* tin dioxide (SnO2) [Fd-3m, #227], -3.6% strain applied along the [110] axis: DFT-r2SCAN volume per atom 14.6 Å³ per atom; vs lab value: unstrained SnO2 (P42/mnm): volume = 11.91 Å³/atom (diffraction)
* indium niobate (InNbO4) [P2/c, #13]: DFT-HSE06 enthalpy of formation -2.39 eV per atom
* orthorhombic nickel monosilicide [Pnma, #62], sheared by +3.6% between the [001] and [100] axes: LAK near-Fermi-level density of states (DOS, window half-width ≈ 0.2 eV) 0.264 states/eV per atom
* ordered Al2.5Ga1.5N3Sb [Cm, #8]: PET-OMAD-S (machine-learned potential) isotropic shear modulus μ (Hill approximation) 56.93 GPa, VRH-averaged elastic modulus E 146.1 GPa, polycrystalline Poisson's ratio ν (Hill average) 0.283, vL (polycrystal) 6.190 km s⁻¹, isotropic aggregate VS 3.406 km s⁻¹, θD from elastic constants 466.7 K
* HfZr2N (hafnium zirconium nitride) [Immm, #71], biaxial ε∥ = -1.5%, (001) plane: DFT-r2SCAN near-Fermi-level density of states (DOS, window half-width ≈ 0.2 eV) 0.505 states/eV per atom, mean Fermi velocity ⟨vF⟩ 3.960 10⁵ m/s, strain energy 9.321 meV per atom, mean biaxial stress (tension positive) -5.491 GPa
* CoReS4 (cobalt rhenium sulfide) [Cmmm, #65]: LAK near-Fermi-level density of states (DOS, window half-width ≈ 0.2 eV) 0.716 states/eV per atom
* K2BaIrO5 (potassium barium iridium oxide) [Immm, #71]: DFT-PBEsol volume per atom 15.6 Å³ per atom
* LaPdCuZn [R3m], -0.5% biaxial strain in the (0001) plane: DFT-r2SCAN out-of-plane strain normal to (0001) 0.540 %
* Fe7Co intermetallic [R-3m, #166]: DFT-HSE06 net magnetic moment μ 2.74 μB per atom
* Sn2NbVO8F2 [Cm, #8]: DFT-HSE06 theoretical band gap 4.92 eV
* PbAl2ZrO6 [P4/mmm]: MACE-MPA-0 (machine-learned potential) (remark: without LO-TO splitting) highest-frequency Γ mode without LO–TO splitting 825 cm-1
* ReSTe [P6_3mc, #186]: r²SCAN+D3(BJ) near-Fermi-level density of states (DOS, window half-width ≈ 0.2 eV) 0.764 states/eV per atom, isotropic shear modulus μ (Hill approximation) 26.75 GPa, VRH-averaged elastic modulus E 67.89 GPa, elastic stiffness coefficient c11 117.0 GPa, elastic stiffness coefficient c12 25.95 GPa, elastic stiffness coefficient c13 29.34 GPa
* Nb4WMo3 [I4/mmm], I4/mmm order with 42% unlike pairs: DFT-PBEsol volume per atom 16.3 Å³ per atom
* UNi2Ge2 (uranium nickel germanide) [I4/mmm, #139], biaxial ε∥ = +3%, (100) plane: PET-OMat-S (machine-learned potential) volume per atom 16.4 Å³ per atom; vs lab value: unstrained UNi2Ge2 (I4/mmm): volume = 15.96 Å³/atom (diffraction)
* MgTiFe4 intermetallic [F-43m, #216], [111] axis strained by +1%, remaining dimensions unchanged: DFT (LDA) strain energy 1.301 meV per atom, uniaxial stress (tension positive) 3.340 GPa
* C6H6N2O4S [Cc, #9]: r²SCAN+D3(BJ) volume per atom 10.0 Å³ per atom; vs lab value: volume = 10.65 Å³/atom (291 K, diffraction)
* AuPdNiGa intermetallic [Pmmm, #47]: DFT (LDA) volume per atom 13.6 Å³ per atom
* Pt2Hg3Se2Te3 [C2/m, #12]: DFT-r2SCAN volume per atom 24.4 Å³ per atom
* GeSiO4 [P-421m], +1.6% biaxial strain in the (001) plane: DFT-r2SCAN electron effective mass 0.36 m0
* SnGe3 [R3m], at 0.5 GPa: DFT-r2SCAN volume change -0.804 %
* C18H12N2S2 [P-1, #2]: HISS theoretical smallest valence-to-conduction band gap at the same k-point 1.404 eV
* Sr2TeI2 [P-3m1, #164]: rev-vdW-DF2 bulk modulus B 17 GPa
* C22H18O2 [P-1, #2], at 1 GPa: rVV10 (remark: doubtful) lattice parameter c 10.21 Å; vs lab value: C22H18O2 (P-1): a = 8.128, b = 9.465, c = 10.758 Å (single crystal, 100 K, single-crystal X-ray diffraction, on the paper's own axes)
* TiNiCo2 intermetallic [P4/mmm, #123]: mBEEF (remark: doubtful) near-Fermi-level density of states (DOS, window half-width ≈ 0.2 eV) 0.394 states/eV per atom, mean Fermi velocity ⟨vF⟩ 3.789 10⁵ m/s, spin polarization near EF -85.20 %, maximum spin magnetic moment on a single atom 1.394 μ_B
* BaYSe2F [P4/mmm, #123]: DFT-PBEsol θD from elastic constants 285.6 K
* Sr2Cu2SiGe3 [Amm2]: PET-OMAD-S (machine-learned potential) volume per atom 19.7 Å³ per atom
* Ti4RuFe3 intermetallic [I4/mmm, #139], at 4 GPa: DFT-r2SCAN volume change -1.821 %
* BaCu3O4 (barium copper oxide) [Cmmm, #65]: DFT-r2SCAN volume per atom 15.0 Å³ per atom; vs lab value: volume = 14.97 Å³/atom (diffraction)
* HfCoNiSi2 (hafnium cobalt nickel silicide) [Cccm, #66], biaxial ε∥ = +1.2%, (001) plane: DFT-PBEsol volume per atom 13.3 Å³ per atom
* BaMn2F6 (barium manganese fluoride) [P-31m, #162], uud spin arrangement: DFT-r2SCAN maximum spin magnetic moment on a single atom 4.263 μ_B, energy difference ΔE with respect to the FM-initialised solution -0.012 meV per Mn atom
* HT-TiPtGe [Pnma], +1.5% shear strain between [001] and [100]: DFT-PBEsol strain energy 0.964 meV per atom, shearing stress (τ) 1.340 GPa
* Sc3MoN4 (scandium molybdenum nitride) [P2/c, #13]: DFT-HSE06 theoretical band gap 0.00 eV